First-principles data

[DFT-PBE] NiCoRu(11-20) surface (space group P3m1), 6.5 Å slab: density of states within about 0.2 eV of the Fermi level = 1.485 states/eV per atom, spin polarisation near the Fermi level = -23.46 %, largest spin moment on one atom = 1.907 μB
[DFT-r2SCAN] AgCu (space group C2/m), (001) surface, 12.9 Å film: mean distance to the nearest neighbour = 2.572 Å, distance between the film's outermost nuclei = 11.32 Å, shortest distance between two atoms = 2.473 Å
[DFT-PBE] CoCl2 (space group C2/m), Cu substituting for Co, 1 in 12: computed widest gap near the Fermi level = 0.253 eV, computed gap between filled and empty levels = 0.093 eV [observed: undoped CoCl2 (R-3m): optical gap 3.35 eV (single crystal, charge-transfer absorption edge)]
[DFT-r2SCAN] PdK2Cl4 (space group P4/mmm), neutral Cl monovacancy, 28-atom supercell: net spin moment of the cell = 0.999 μB, largest spin moment on one atom = 0.677 μB
[DFT-PBE] In2S2Se(1 0 0) surface (space group C2), 14.8 Å slab: computed smallest direct gap = 0.521 eV
[DFT-PBE] ordered Ga0.2Al0.8As (space group Imm2) (remark: doubtful: it includes the strain energy of another functional's geometry): formation energy = -0.45 eV/atom
[LAK] Mg2BeCd2Te5 (space group Cm), S substituting for Te (site 3 of 5), 1 in 15 (remark: doubtful: it includes the strain energy of another functional's geometry): substitution energy = -1.09 eV
[WC] MoPt2-type Ni2V(0 0 1) surface, 15.0 Å slab: computed band gap = 0.00 eV